Mg₃NiRhO₆ (space group R-3c, No. 167) by r²SCAN -> largest spin moment on one atom 1.620 μB
Li₂NaPb (space group Fm-3m, No. 225) by MACE-MPA-0 (machine-learned potential) -> bulk modulus 29 GPa
Na2Au2PbGe (space group Cm), +4.5% biaxial strain in the (001) plane, other dimensions held by PET-OMAD-S (machine-learned potential) -> energy relative to the unstrained cell 28.75 meV/atom, mean in-plane stress, positive in tension 4.094 GPa
In₂GaAl₃As₆ (space group P3m1, No. 156) by r²SCAN -> formation energy -0.49 eV/atom
pre-perovskite PbTiO3 (space group I4/m), +1% biaxial strain in the (110) plane by PBEsol -> computed smallest direct gap 2.140 eV
SbBN₂ (space group P-62m, No. 189) by r²SCAN -> density of states within about 0.4 eV of the Fermi level 0.350 states/eV per atom
σ-Ni₂P₂O₇, (001)-plane biaxial strain: +2% by PBEsol (remark: not the ground state) -> volume 10.4 Å³/atom [measured: unstrained Ni2P2O7 (P21/c): volume = 10.68 Å³/atom (diffraction)]
Hf₃Zr₂TiN₆ (space group Cm, No. 8), uniaxial strain ε = +0.5% along [100] by PBE -> longest distance from Ti to its first shell of neighbours 2.307 Å, mean transverse strain -0.099 %
LiBiCr₄O₈ (space group I-4m2, No. 119), ε = +3.6% along [100], all other strain components zero by PBEsol -> largest spin moment on one atom 2.721 μB, energy relative to the unstrained cell 8.313 meV/atom, uniaxial stress, positive in tension 7.029 GPa
HfSnO₄ (space group R-3m, No. 166) by MACE-MPA-0 (machine-learned potential) -> volume 11.0 Å³/atom
BN, atomically thin sheet by HSE06@PBE -> computed band gap 5.64 eV
Mg₂HgSTe₂ (space group P3m1, No. 156) by PBEsol -> density 4.942 g/cm³, mean distance to the nearest neighbour 2.656 Å, lattice constant a 4.389 Å, lattice constant c 10.80 Å, mean distance from the Mg site to its 4 nearest neighbours 2.694 Å
In₂PI (space group P-6m2, No. 187) by LDA (remark: without LO-TO splitting) -> highest zone-center phonon 345 cm-1
W5Mo (space group Cmmm) by EAM (force field) -> volume 15.8 Å³/atom
CaSO₄ (space group Pmn2₁, No. 31) by PBEsol -> shear modulus (Hill average) 25.62 GPa, Young's modulus (Hill average) 65.99 GPa [measured: CaSO4 (anhydrite, Cmcm): shear modulus = 29.1 GPa (isotropic polycrystalline average), Young's modulus = 87 GPa]
HgPb₂TeO₆ (space group Fm-3m, No. 225) by PBEsol -> lowest optical phonon at the zone centre (negative if imaginary) -220.5 cm⁻¹
W₂Nb (space group Fmmm, No. 69) by PBE -> density of states within about 0.2 eV of the Fermi level 0.457 states/eV per atom, mean Fermi velocity 7.869 10⁵ m/s
LiNbO3-type MgTiO3 (space group R3c) by r²SCAN -> formation energy -3.22 eV/atom [measured: MgTiO3 (R-3): formation enthalpy = -1570 kJ/mol (298 K, Kubaschewski's thermochemical tables)]
GeSSe (space group P2₁/m, No. 11) by PBE+D3(BJ) -> density 4.893 g/cm³, mean distance to the nearest neighbour 2.462 Å, lattice constant a 5.858 Å, lattice constant b 3.506 Å, lattice constant c 6.070 Å, β of the conventional cell 90.65 ° [measured: GeSSe (β): density = 3.6 g/cm³ (after shock compression)]
NaCl-type CeS, fixed LaS cell by LDA -> magnetic moment 0.17 μB/atom
10H-SiC (space group P3m1), +1.2% biaxial strain in the (0001) plane by HSE06@PBE -> computed band gap 2.86 eV [measured: unstrained SiC (phase not stated): band gap = 3.26 eV]
kesterite-type MgCu₂SnS₄ by PET-OMAD-S (machine-learned potential) -> volume 20.2 Å³/atom
Cd₂ZrSiO₆ (space group Fm-3m, No. 225) by PBEsol -> volume 11.1 Å³/atom
Sm3Mn2GeSi (space group Pbcm) by PBE -> lattice constant a 5.821 Å, lattice constant b 7.788 Å, lattice constant c 13.26 Å
tetragonal SrWO₄, (001)-plane biaxial strain: -3% by PET-OMAD-S (machine-learned potential) -> volume 13.9 Å³/atom
Na₂SnPbI₆ (space group P4/m, No. 83) by HSEsol -> computed band gap 1.61 eV
InSb (space group Pmmn, No. 59) by PBE -> density of states within about 0.2 eV of the Fermi level 0.440 states/eV per atom, mean Fermi velocity 10.44 10⁵ m/s
TaWN₂ (space group P3m1, No. 156), (0001)-plane biaxial strain: +0.8% by PET-OMAD-S (machine-learned potential) -> volume 12.3 Å³/atom
Ti7C3N4 (space group I4mm), at 1.5 GPa by PET-MAD-S 1.6 (machine-learned potential) -> volume 9.8 Å³/atom
Co₃Pd (space group C2/m, No. 12), FM spin arrangement by PBE -> magnetic moment 1.35 μB/atom
ScInAlN₃ (space group C2/m, No. 12), -3.6% biaxial strain parallel to (100), zero out-of-plane strain by LDA -> mean in-plane stress, positive in tension -23.07 GPa
WSSe, sheet, -0.75% uniaxial strain along a shortest lattice vector by GFN1-xTB (tight binding) -> energy relative to the unstrained cell 0.602 meV/atom, uniaxial stress, positive in tension -0.857 N/m